Compound; Symmetry; System; Functional; Remark; Result; lab value
monoclinic InGaAlSb3; P2; Cd on the Ga site, substituted fraction x = 1/4; r2SCAN; -; "calculated largest spacing between adjacent energy levels near the Fermi level 0.446 eV; calculated energy of the lowest unoccupied state relative to the highest occupied state 0.000 eV"; -
tetragonal MgCdS2; P-4m2; Al on the Mg site, substituted fraction x = 1/8; LDA; -; "calculated largest spacing between adjacent energy levels near the Fermi level 1.541 eV; calculated energy of the lowest unoccupied state relative to the highest occupied state 0.000 eV"; -
monoclinic Rb2Zn3O4; C2/c; neutral vacant Zn site (site 2 of 2), 36-site supercell; HSE06; -; "calculated largest spacing between adjacent energy levels near the Fermi level 2.219 eV; calculated energy of the lowest unoccupied state relative to the highest occupied state 0.297 eV; net spin magnetisation per cell 2 μ_B; max. atomic spin moment m_s 0.546 μ_B"; -
tetragonal scheelite BiVO4; -; -; r2SCAN0; -; "calculated largest spacing between adjacent energy levels near the Fermi level 4.363 eV; calculated energy of the lowest unoccupied state relative to the highest occupied state 4.363 eV"; -
WMoSe4; R3m; -; HSE06; -; "calculated largest spacing between adjacent energy levels near the Fermi level 1.412 eV; calculated energy of the lowest unoccupied state relative to the highest occupied state 1.412 eV"; Mo0.5W0.5Se2 (monolayer, P63/mmc): optical gap 1.63 eV (monolayer, 12 K, photoluminescence)
monoclinic SrYF5; C2/c; Cd on the Y site, substituted fraction x = 1/4; HSE06; -; "calculated largest spacing between adjacent energy levels near the Fermi level 5.089 eV; calculated energy of the lowest unoccupied state relative to the highest occupied state 3.117 eV; net spin magnetisation per cell 1 μ_B; max. atomic spin moment m_s 0.480 μ_B"; -
Y6TaNbO14; C2/m; neutral Nb interstitial, 44-atom cell; LDA; -; "calculated largest spacing between adjacent energy levels near the Fermi level 1.893 eV; calculated energy of the lowest unoccupied state relative to the highest occupied state 0.313 eV"; -
monoclinic Mg2CdZn3O6; Pm; neutral vacant Mg site (site 1 of 2), 24-site supercell; DD-RSH-CAM; doubtful; calculated largest spacing between adjacent energy levels near the Fermi level 1.580 eV; -